At the MEAM (force field) level, rhombohedral Mn5Fe3 [R32] shows a volume of 12.3 Å³ per atom.

At the PBEsol level, orthorhombic SrLaIr [Cmcm] shows a density of states within about 0.2 eV of the Fermi level of 0.702 states/eV per atom, a shear modulus (Hill average) of 14.87 GPa, a Young's modulus (Hill average) of 39.42 GPa, a Poisson's ratio (Hill average) of 0.325, a longitudinal speed of sound in a polycrystal of 2.802 km/s and a transverse speed of sound in a polycrystal of 1.427 km/s.

According to PBEsol, orthorhombic AgPt3 [Pmmm] has a volume of 15.3 Å³ per atom. Experimentally, AgPt3 (Pm-3m) has a volume of 14.83 Å³/atom (diffraction).

At the HSE06 level, rhombohedral MgB2SiO6 [R-3] shows a theoretical band gap of 7.77 eV.

According to mBEEF, tetragonal BaLa2Ag3 [P4/mmm] has a formation energy of -0.33 eV per atom.

According to r²SCAN+D3(BJ), trigonal WTiS3Te [P3m1] has a volume of 20.1 Å³ per atom.

At the PBEsol level, tetragonal Ge2W [I4/mmm] shows a phonon-limited resistivity at 300 K of 33.8 μΩ cm.

According to r²SCAN, tetragonal Rh2PtAl [P4/mmm] has a density of 12.67 g/cm³, a mean distance to the nearest neighbour of 2.696 Å, a lattice constant a of 3.859 Å, a lattice constant c of 3.765 Å and a mean distance from the Al site to its 12 nearest neighbours of 2.707 Å.

According to PBEsol, monoclinic LaLuY2O6 [Pm] (remark: doubtful) has a hole mass (harmonic mean over directions) of 1.092 m_e.

According to r²SCAN+D4, BaSrCa2O2Te2 [P3m1] (+1.2% biaxial strain in the (0001) plane) has a theoretical smallest direct gap of 2.519 eV.

At the MACE-MPA-0 (machine-learned potential) level, orthorhombic TaRuAgCu [Pmmm] shows a lowest optical phonon at the zone centre (negative if imaginary) of 77.89 cm⁻¹.

According to MACE-MPA-0 (machine-learned potential), tetragonal MgCd4O5 [I-4] has a volume of 15.9 Å³ per atom.

According to PBEsol, trigonal Cs2HfF6 [P-3m1] has a volume of 19.3 Å³ per atom. In the lab, Cs2HfF6 (P-3m1) shows a volume of 19.65 Å³/atom (diffraction).

At the PET-MAD-S 1.6 (machine-learned potential) level, tetragonal MgCd2Zn2Te5 [I-4m2] (remark: without LO-TO splitting) shows a highest zone-center phonon of 289 cm⁻¹.

According to PET-OMat-S (machine-learned potential), trigonal Ta2CrRh9 [P-3m1] has a volume of 14.4 Å³ per atom.

At the HSE06 level, trigonal GaBP2 [P3m1] (+2.4% (10-10) biaxial strain) shows a theoretical band gap of 0.76 eV.

According to PBEsol, hexagonal TaAs2 [P6222] has a density of 11.18 g/cm³, a mean distance to the nearest neighbour of 2.772 Å, a lattice constant a of 4.834 Å, a lattice constant c of 7.285 Å and a mean distance from As to its 10 nearest neighbours of 2.794 Å. As measured, TaAs2 (NbAs2 type, C2/m) has a density of 10.34 g/cm³ (X-ray density, X-ray diffraction).

According to SevenNet-l3i5 (machine-learned potential), tetragonal HfGeO4 [I41/amd] has a volume of 11.8 Å³ per atom. In the lab, HfGeO4 (I41/a) shows a volume of 10.34 Å³/atom (diffraction).

According to LDA, trigonal RbIrSe2 [P-3m1] has a formation energy of -0.61 eV per atom.

According to HSE06, tetragonal MgTaCu2 [P4/mmm] has a formation energy of 0.07 eV per atom.

At the revPBE0 level, tetragonal LiCuInAlS4 [I-4] shows an elastic constant C44 of 34.64 GPa, a highest zone-centre vibration of the computed cell of 422.4 cm⁻¹, a Poisson's ratio (Hill average) of 0.297, a longitudinal speed of sound in a polycrystal of 5.106 km/s, a transverse speed of sound in a polycrystal of 2.744 km/s and an elastic Debye temperature of 330.9 K.

According to HSEsol, trigonal RbLiHgF6 [P312] has a volume of 17.0 Å³ per atom.

At the PBEsol level, trigonal BeCd2S3 [P-3m1] (remark: doubtful) shows a mean electronic relative permittivity of 9.810 and a long-wavelength refractive index (mean over directions) of 3.132.

According to r²SCAN, orthorhombic HfNb3Ta4Ge4 [Amm2] (remark: doubtful: the cell and its end members may not have kept one structure) has an energy of mixing from HfTaGe and NbTaGe in the I4/mmm structure of -6.889 meV/atom.